- Cd6SSe5 [R3], Sb substituting for Cd (site 3 of 4), 1 in 12: DFT (r2SCAN) lattice constant a 7.502 Å, lattice constant c 21.38 Å, mean distance from the doped site to its 4 nearest neighbours 2.847 Å, change in volume per atom 2.437 %
- epsilon-GaTe, P substitutional on Te (site 1 of 2), 1 in 16: r²SCAN+D3(BJ) lattice constant a 4.060 Å, lattice constant c 16.43 Å, mean distance from the doped site to its 3 nearest neighbours 2.354 Å, change in volume per atom -3.033 %
- Hg2STe [R3m], P substitutional on S, 1 in 7: DFT (r2SCAN) lattice constant a 4.387 Å, lattice constant c 21.97 Å, mean distance from the doped site to its 4 nearest neighbours 2.476 Å, change in volume per atom -0.802 %
- CaBaF2Cl2 [P4mm]: DFT (LDA) lattice constant a 4.042 Å, lattice constant c 6.907 Å
- CaAl2Si2 [P-3m1], Zn substituting for Al, 1 in 12: DFT (PBE) lattice constant a 4.149 Å, lattice constant c 7.130 Å, mean distance from the doped site to its 4 nearest neighbours 2.549 Å, change in volume per atom -0.037 %
- ZnCdMg2O4 [C2/m], N substitutional on O (next to 1 Cd, 3 Mg and 2 Zn), 25% N: DFT (PBEsol) lattice constant a 10.34 Å, lattice constant b 3.035 Å, lattice constant c 5.466 Å, mean distance from the doped site to its 6 nearest neighbours 2.195 Å, change in volume per atom 2.020 %
- tetragonal Ni2BaAs2 [I4/mmm]: DFT (PBEsol) lattice constant a 4.067 Å, lattice constant c 11.67 Å; vs lab value: a = 4.141, c = 11.642 Å (single crystal, 295 K, single-crystal X-ray diffraction)
- Zr2W2C3 [R3m], Fe substituting for W (site 1 of 2), 1 in 8: DFT (PBEsol) lattice constant a 3.146 Å, lattice constant c 30.26 Å, mean distance from the doped site to its 3 nearest neighbours 2.018 Å, change in volume per atom -0.683 %
- YScAlN3 [P3m1], Se substituting for N (next to 3 Sc and 3 Y), 3.7% Se: DFT (PBE) lattice constant a 3.231 Å, lattice constant c 7.861 Å, mean distance from the doped site to its 6 nearest neighbours 2.540 Å, change in volume per atom 2.538 %
- wurtzite MgO [P6_3mc], Ga substitutional on Mg, 1 in 18: DFT (PBEsol) lattice constant a 3.296 Å, lattice constant c 5.089 Å, mean distance from the doped site to its 4 nearest neighbours 1.911 Å, change in volume per atom 1.178 %
- Hf2CN [R-3m], Zr substituting for Hf (next to 6 C), under -0.5% of biaxial strain in the (0001) plane ({111} on the underlying cubic axes), 6.25% Zr: DFT (PBEsol) lattice constant a 3.206 Å, lattice constant c 31.64 Å, mean distance from the doped site to its 6 nearest neighbours 2.310 Å, change in volume per atom 0.159 %
- In6Se5S [Cm]: PBE+D3(BJ) lattice constant a 20.84 Å, lattice constant b 4.014 Å, lattice constant c 8.582 Å, density 5.359 g/cm³, mean distance to the nearest neighbour 2.629 Å, β of the conventional cell 105.6 °
- GeMg2Se3 [P-3m1]: DFT (PBE) lattice constant a 3.944 Å, lattice constant c 9.653 Å, density 4.573 g/cm³, mean distance to the nearest neighbour 2.775 Å, shortest distance between two atoms 2.762 Å
- TaWGe2Si2 [F222]: DFT (r2SCAN) lattice constant a 4.747 Å, lattice constant b 8.788 Å, lattice constant c 8.635 Å, density 10.44 g/cm³, mean distance to the nearest neighbour 2.541 Å, mean distance from W to its 14 nearest neighbours 2.903 Å
- Nb3AsP2 [Imm2], Pb substituting for As (site 2 of 2), 25% Pb: DFT (r2SCAN) lattice constant a 3.427 Å, lattice constant b 10.20 Å, lattice constant c 11.57 Å, mean distance from the doped site to its 6 nearest neighbours 2.752 Å, change in volume per atom 2.359 %
- δ-TiN: DFT (PBEsol) lattice constant a 4.204 Å; vs lab value: a = 4.24 Å (cubic, 298 K)